DFT results

According to r²SCAN, orthorhombic OsReSi₂P [Pbcn, orthorhombic] has an atomic volume of 14.0 Å³/atom.
At the r²SCAN level, La2CoNi [Amm2] shows a shear modulus μ of 16 GPa and an E of 41 GPa.
At the RPBE level, the MnP-type platinum monogermanide(011) surface (remark: on (011), next to Ge) shows an activation barrier Ea for O₂(ads) dissociation calculated with the RPBE functional of 0.30 eV, an O₂ dissociation TS energy (RPBE) of -0.26 eV and an E_ads(dissociated O₂, adjacent fragments, RPBE) of -1.51 eV.
At the r²SCAN+rVV10 level, CaLaSbO [P4/nmm] shows a bulk modulus B0 of 66 GPa.
At the r²SCAN level, NbCoP [Pnma] shows an E_f of -0.88 eV per atom.
At the HSE level, SrZnO2 [I-42d] shows a calculated minimum direct band gap of 3.59 eV, a density of 5.30 g/cm3 and a ΔE vs. competing phases of 88 meV/atom. When SrZnO2 (Pnma) is measured, the band gap is 3.95 eV (nanostructure, optical absorption edge).
At the r²SCAN+rVV10 level, Li2TiGeO5 [P4/nmm] shows a bulk modulus B0 of 107 GPa.
According to a learned potential (on structures that it relaxed and DFT didn't), LiAlO2 [I41/amd] (ion: O, by: vacancy, directions: 3) has an O vacancy migration barrier for 3D diffusion (machine-learning potential) of 2.40 eV.